compound; space group; case; measured; method; conduction-electron plasma energy [eV]
Zr3Ti2Ge3; P63/mcm, hexagonal; -; -; r²SCAN+rVV10, from the optical spectrum; 2.56
B2 CoGa; Pm-3m, cubic; -; -; r²SCAN, from the optical spectrum; 4.63
Th7Te12; P-6; -; -; r²SCAN+rVV10, from the optical spectrum; 1.28
YCoGa2; Cmcm, orthorhombic; wavelength: 633, thickness: 10; -; r²SCAN, from the optical spectrum; 2.82
Dy5Ru2Bi; I4/mcm; -; -; r²SCAN, from the optical spectrum; 2.50
MnNi5As; P4/mmm; -; -; r²SCAN, from the optical spectrum; 4.34
Ta5Ge3B; P63/mcm, hexagonal; -; -; r²SCAN, from the optical spectrum; 3.72
Heusler Co2FeSn; -; -; -; r²SCAN, from the optical spectrum; 6.06
Y3Bi2Te; Immm, orthorhombic; -; -; r²SCAN+rVV10, from the optical spectrum; 3.81
La2CoSn4; Amm2; -; -; r²SCAN, from the optical spectrum; 2.08
MgTi4N5; I4/m; wavelength: 633, thickness: 10; -; r²SCAN, from the optical spectrum; 5.10
CaF2-type NiSi2; -; -; plasma energy = 4.6 eV; r²SCAN, from the optical spectrum; 5.37
ScTi2N; Cmmm, orthorhombic; -; -; r²SCAN, from the optical spectrum; 3.72
Ta4CN3; Pm-3m, cubic; -; -; r²SCAN, from the optical spectrum; 9.65
Ca2ScO3; P-3m1, trigonal; -; -; r²SCAN, from the optical spectrum; 3.69
Sc2BiSe; I41/amd, tetragonal; -; -; r²SCAN, from the optical spectrum; 3.59
Mn3Al2B2; P2/m, monoclinic; wavelength: 532, thickness: 10; -; r²SCAN, from the optical spectrum; 2.43
Zr2NbGe2; P4/mbm, tetragonal; -; -; r²SCAN, from the optical spectrum; 3.49
TiNb3C4; Cmmm, orthorhombic; -; -; r²SCAN, from the optical spectrum; 6.43
Y5GaSn2; I4/mcm, tetragonal; -; -; r²SCAN, from the optical spectrum; 1.87
LiSb4Te7; P-3m1; wavelength: 633, thickness: 10; -; r²SCAN+rVV10, from the optical spectrum; 1.69
TiAl3-type NbGa3; -; -; -; r²SCAN, from the optical spectrum; 2.16
Pd3Pt2; I4/mmm; wavelength: 633, thickness: 10; -; PBEsol, from the optical spectrum; 6.94
Rb2Mg5Ga3; I4/mmm, tetragonal; -; -; r²SCAN, from the optical spectrum; 3.82